crystal  symmetry  system  theory  remark  result  experiment
monoclinic C₁₂H₁₂S₄  P2₁/c  at 2 GPa  r²SCAN+D4  -  hole mass (harmonic mean over directions) 0.704 m_e  -
Ti3NiPd2Ge2Si  Amm2  -  DFT (PBEsol)  -  energy of formation -0.79 eV/atom  -
tetragonal HfPd₈  I4/mmm  +2% uniaxial strain along [001]  AM05  -  theoretical band gap 0.00 eV  -
wurtzite beryllium monoxide  P6₃mc  -3.6% uniaxial strain along [1-100], other dimensions held  HSE06+BSE  -  binding energy of the lowest direct exciton 0.663 eV; energy of the lowest bright exciton 9.223 eV; refractive index at 589 nm with excitons 1.788  unstrained BeO (hexagonal, P63mc): refractive index 1.72 (at 589 nm); unstrained BeO (wurtzite, P63mc): exciton binding energy 175 meV, or 0.175 eV
MgV2O5  Cmcm  at 12 GPa  DFT (PBEsol)  -  net moment 0.25 μB/atom  -
orthorhombic TaW₅Mo  Fmm2  -1.5% biaxial strain in the (001) plane  r2SCAN meta-GGA  -  longest distance from Ta to its first shell of neighbours 2.821 Å; strain normal to the (001) plane 1.307 %  -
tetragonal Rb₂AgF₅  P4/mmm  -1.5% uniaxial strain along [100]  DFT-LDA  -  volume 16.8 Å³/atom  -
monoclinic CdSnHg₄Zn₂Te₈  Cm  -  PET-OMat-S (machine-learned potential)  -  volume 35.2 Å³/atom  -
monoclinic C₅H₈Te₃  C2/c  at 2 GPa  PET-MAD-S 1.6+D3(BJ) (machine-learned potential)  -  volume 13.1 Å³/atom  -
monoclinic Sr₂Ni₂SnSi₃  Cm  +0.75% uniaxial strain along [100]  HISS  -  density of states within about 0.4 eV of the Fermi level 0.293 states/eV per atom; energy relative to the unstrained cell 0.394 meV/atom; uniaxial stress, positive in tension 0.866 GPa  -
monoclinic ZrS₂Br₂  C2/m  -  PET-OMAD-S+D3(BJ) (machine-learned potential)  -  bulk modulus 27 GPa  -
Fe4Co3Ni  Pmmm  -  GAM  -  net moment 2.27 μB/atom  -
monoclinic NiTlSe  C2/m  -  r2SCAN meta-GGA  -  density of states within about 0.2 eV of the Fermi level 0.277 states/eV per atom  -
tetragonal MoCo₃  I4/mmm  -  DFT (PBEsol)  -  energy of formation -0.03 eV/atom  MoCo3 (P63/mmc): formation enthalpy -21.2 kJ/mol (298 K, solid-electrolyte emf data)
monoclinic Te₂SeSO₈  Cm  +1% uniaxial strain along [010], other dimensions held  evGW0@r²SCAN  -  theoretical smallest direct gap 4.822 eV  -
hexagonal NaBeAs  P6₃/mmc  +1% biaxial strain in the (10-10) plane  DFT (PBEsol)  doubtful  mean electronic relative permittivity 8.337; long-wavelength refractive index (mean over directions) 2.887  -